Al<sub>3</sub>Ga<sub>3</sub>As<sub>2</sub>P<sub>4</sub> (Cm); DFT-PBEsol; volume per atom 21 A^3/atom
thallium metavanadate (R-3); DFT-PBEsol; volume per atom 24 A^3/atom
CuAu<sub>3</sub> (P4/mmm); DFT-PBEsol; volume per atom 16 A^3/atom; vs experiment: CuAu3 (Pm-3m): volume = 17.07 Å³/atom (diffraction)
Mg<sub>3</sub>AsBi (Pmm2); SevenNet-0 (machine-learned potential); volume per atom 28 A^3/atom
loellingite iron diarsenide; DFT (r2SCAN); volume per atom 15 A^3/atom; vs experiment: volume = 15.19 Å³/atom (diffraction)
ordered LuSe<sub>0.5</sub>S<sub>0.5</sub> (P4/mmm); PET-OMAD-S (machine-learned potential); volume per atom 20 A^3/atom
AuCu5 (P2/m); PET-MAD-S 1.6 (machine-learned potential); volume per atom 13 A^3/atom
PbSnCs<sub>2</sub>F<sub>6</sub> (P4/mmm); DFT-PBEsol; volume per atom 21 A^3/atom
VOCl (Pmmn); r²SCAN+D3(BJ); volume per atom 16 A^3/atom; vs experiment: volume = 16.44 Å³/atom (diffraction)
ordered Mg<sub>0.5</sub>Zn<sub>0.5</sub>Se (P6<sub>3</sub>mc); PET-OMAD-S (machine-learned potential); volume per atom 24 A^3/atom
Al3GaAs4 (P3m1); GFN1-xTB (tight binding); volume per atom 22 A^3/atom
Cd<sub>2</sub>Hg<sub>2</sub>Lu<sub>3</sub>Eu (P-4m2); DFT-PBE; volume per atom 26 A^3/atom